Simulation summary

antifluorite rubidium sulfide [Fm-3m]
functional: LDA
computed minimum direct band gap: 2.43 eV

Ba3P4S16Tb2 [Pbcn]
functional: PBE
remark: 4f levels left out
computed minimum direct band gap: 2.36 eV

zinc tungstate (ZnWO4) [P2/c]
functional: RPBE
remark: it relaxed far from the starting structure
ε_∞: 3.72

hexagonal close-packed terbium
functional: r2SCAN+rVV10
B_0: 41 GPa
experiment: bulk modulus 38.4 GPa (298 K)

palladium iodate (Pd(IO3)2) [Pbca]
functional: SCAN
formation energy per atom: -0.4 eV per atom

pyrochlore lanthanum hafnate
functional: r2SCAN, corrected for spin-orbit coupling
formation energy per atom: -3.8 eV per atom

OS6Sn2Sr2Zn [P-421m], r²SCAN-relaxed geometry
functional: evGW0
computed minimum direct band gap: 4.02 eV
experiment: band gap 3.52 eV

titanium oxybromide (TiOBr) [Pmmn], cell and atomic positions from r²SCAN+U+rVV10
functional: HISS
computed electronic band gap: 3.5 eV
experiment: band gap 1.65 eV (bulk)